With DFT-r2SCAN, we obtain for HfCo2Ga (space group P42/mmc) a magnetic moment of 0.3 Bohr magnetons per atom. Experiment gives HfCo2Ga (Heusler) a saturation moment per atom of 0.15 μB.

Calculations on LaLuAl2O6 (space group P4/mmm) with SCAN0 yield a calculated energy band gap of 5.8 eV.

With SevenNet-l3i5 (machine-learned potential), we obtain for Ag1 Cu1 In6 Pd8 (space group I4/mmm) a lowest optical phonon frequency at Γ (imaginary shown as negative) of 26.26 1/cm.

Calculations on Fe1 Ta1 (space group Pm-3m) (magnetic configuration: parallel) with DFT-PBEsol yield a V/N of 14 Å^3/atom.

Calculations on Sn3HfSSe7 (space group Cm) (+1% uniaxial strain along [010]) with r²SCAN+rVV10 yield an elastic strain energy of 0.877 meV atom⁻¹ and a uniaxial stress σ (positive in tension) of 1.078 GPa.

Calculations on Ag1 Pt2 Sc3 (space group P4/mmm) with DFT-PBEsol yield a near-Fermi-level density of states (DOS, window half-width ≈ 0.2 eV) of 0.704 states/eV per atom, a G_VRH of 44.32 GPa, an E_Hill of 118.7 GPa, an elastic stiffness constant C11 of 170.5 GPa, an elastic stiffness constant C12 of 106.7 GPa and an elastic stiffness constant C13 of 96.72 GPa.

With DFT-PBEsol, we obtain for PdAuAl2 (space group C2/m) a near-Fermi-level density of states (DOS, window half-width ≈ 0.4 eV) of 0.327 states/eV per atom and an E − E(P-3m1) of -98.63 meV atom⁻¹.

Calculations on S1 Se7 Sn3 Ti1 (space group P3m1) ((0001) biaxial strain, ε = +0.75%) with mBEEF yield a calculated energy band gap of 0.5 eV.

With DFT-PBEsol, we obtain for Si2GeO6 (space group C2) a lowest optical phonon frequency at Γ (imaginary shown as negative) of 119.9 1/cm, a direction-averaged optical dielectric constant of 2.676 and a n∞ (orientational average) of 1.636.

With DFT-HSE06, we obtain for AgCuSnTe3 (space group P21/m) a calculated energy band gap of 0.0 eV.

With r²SCAN+rVV10, we obtain for Ag3 Co1 Ti4 (space group P4/mmm) an E_f of 0.0 eV atom⁻¹.

With MACE-MPA-0 (machine-learned potential), we obtain for Au4 Ca4 Ge1 Si3 (space group R3) a G_VRH of 9.10 GPa, an E_Hill of 25.99 GPa, an elastic stiffness constant C11 of 78.83 GPa, an elastic stiffness constant C12 of 53.11 GPa, an elastic stiffness constant C13 of 49.42 GPa and an elastic stiffness constant C33 of 79.88 GPa.

With BEEF-vdW, we obtain for Au2 In2 Sb1 (space group P3m1) (at 1 GPa) a near-Fermi-level density of states (DOS, window half-width ≈ 0.2 eV) of 0.434 states/eV per atom.

Calculations on O4 Rb3 Re1 (space group Imm2) with DFT-PBEsol yield a V/N of 22 Å^3/atom.

With PBEsol+SOC, we obtain for Sb1 U1 (space group Fm-3m) a near-Fermi-level density of states (DOS, window half-width ≈ 0.2 eV) of 3.231 states/eV per atom, a largest on-site spin moment of 1.953 μ_B and a magnitude of the largest atomic orbital magnetic moment of 3.181 μ_B. In experiments on it, the ordered moment is 2.85 μB (for U).

With r²SCAN+D3(BJ), we obtain for C10H4Br2N4S4 (space group P21/c) (at 2 GPa) a unit-cell parameter a of 10.89 Å, a lattice constant b of 6.117 Å, a lattice constant c of 10.29 Å, a density of 2.417 g cm⁻³, a nearest-neighbor distance averaged over all atoms of 1.346 Å and a distance from sulfur to the closest atom in its first coordination shell of 1.552 Å. In experiments on C10H4Br2N4S4 (P21/c), a = 11.234, b = 6.05, c = 11.38 Å (single crystal, 296 K, single-crystal X-ray diffraction, on the paper's own axes).

Calculations on Fe5 Ni1 Pt4 (space group P4/mmm) (-1.5% uniaxial strain parallel to [001]) with HSE12s yield a magnetic moment of 1.9 Bohr magnetons per atom.

With DFT-r2SCAN, we obtain for Ag2 S3 Si1 (space group P2_1/c) ((001) biaxial strain, ε = +1%) a unit-cell parameter a of 6.696 Å, a lattice constant b of 6.714 Å, a lattice constant c of 13.17 Å, a density of 4.357 g cm⁻³, a nearest-neighbor distance averaged over all atoms of 2.263 Å and a distance from sulfur to the closest atom in its first coordination shell of 2.093 Å. Measurements on unstrained Ag2 S3 Si1 (monoclinic, P21/c) find a density of 4.3988 g/cm³ (calculated from X-ray cell).

Calculations on Cu1 Fe2 Pd9 (space group P4/mmm) with DFT-PBEsol yield a V/N of 14 Å^3/atom.

With LDA+U, we obtain for ScMnCl5 (space group C2/c) (spins up-up-down-down) (remark: doubtful: it relaxed to a cell whose proportions differ from the given one's by over 8%) a largest on-site spin moment of 4.514 μ_B and an energy difference ΔE with respect to the FM-initialised solution of -1.053 meV per Mn atom.

With MS2, we obtain for α-MoB2 a calculated energy band gap of 0.0 eV. In the lab, it shows a band gap of 0 eV (hexagonal, metallic, no gap).

Calculations on Lu2MoO6 (space group I-42m) with DFT-PBEsol yield an E_f of -2.9 eV atom⁻¹.

With DFT-r2SCAN, we obtain for Ge1 Ni2 Pd2 Si1 (space group P4mm) a V/N of 13 Å^3/atom.

Calculations on RbGeO (space group I4/mmm) with MN12-L yield a near-Fermi-level density of states (DOS, window half-width ≈ 0.2 eV) of 0.198 states/eV per atom.